Computed values

## NbMoSe3Te (P3m1)
r2SCAN+D3(BJ) results
DOS near E_F (about ±0.2 eV): 0.526 states/eV per atom

## BP (Fmm2)
PBE+D3(BJ) results
E_f: 0.02 eV atom⁻¹
experiment: BP (phase not stated): formation enthalpy -27.6 kcal/mol (298 K, crystalline, fluorine bomb calorimetry)

## BaHfInSn₂ (Cmmm)
PW91 results
remark: doubtful: it includes the strain energy of another functional's geometry
E_f: -0.24 eV atom⁻¹

## potassium tetrabromopalladate(II) (K₂PdBr₄) (P4/mmm)
PBE results
volume: 35.9 Å3/atom
experiment: volume 33.79 Å³/atom (diffraction)

## Ge5Si9 (R3m), +0.5% biaxial strain in the (10-10) plane
PET-MAD-S 1.6 (machine-learned potential) results
volume: 21.2 Å3/atom

## aluminum fluoride (AlF₃) (Pm-3m), (001) plane strained biaxially by -1%
vdW-DF-cx results
calculated VBM–CBM gap: 7.64 eV
experiment: unstrained AlF3 (R-3c): band gap 11.0 eV (approximate value)

## KScTi2O6 (P4/mmm)
LDA results
remark: doubtful
m_e*: 0.51 m_e

## Ge2Si (Imm2), at 2 GPa
HSE06 results
calculated VBM–CBM gap: 1.06 eV

## Rb2Te (P63/mmc), at 1.5 GPa
PET-MAD-S 1.6 (machine-learned potential) results
volume: 38.6 Å3/atom

## Pb₃S₂Se (P-3m1), +1.5% strain applied along the [11-20] axis
PBE results
calculated smallest direct gap: 0.224 eV

## willemite-II silicon nitride (I-43d)
HSEsol results
calculated smallest direct gap: 5.604 eV
experiment: Si3N4 (Fd-3m): band gap 4.85 eV (powder, soft X-ray emission and absorption)

## Co₂Ag₂AlAs (P3m1)
PBE results
E_f: 0.07 eV atom⁻¹

## InRuF4 (P-43m)
LDA+U results
DOS near E_F (about ±0.2 eV): 0.984 states/eV per atom
near-E_F spin polarization: -84.56 %
maximum site-projected spin moment: 2.978 μ_B

## tin disulfide (SnS₂), 2D sheet
PET-MAD-S 1.6 (machine-learned potential) results
min. optical phonon freq. at Γ (imag. as negative): 190.8 cm^-1

## TaVN2 (P-6m2), -1% biaxial strain in the (0001) plane
r²SCAN results
volume: 9.6 Å3/atom

## Hg₂Cd₄Se₃Te₃ (P3m1), with the lattice vectors of Hg₂Zn₄Se₃Te₃
HSE06 results
calculated VBM–CBM gap: 0.25 eV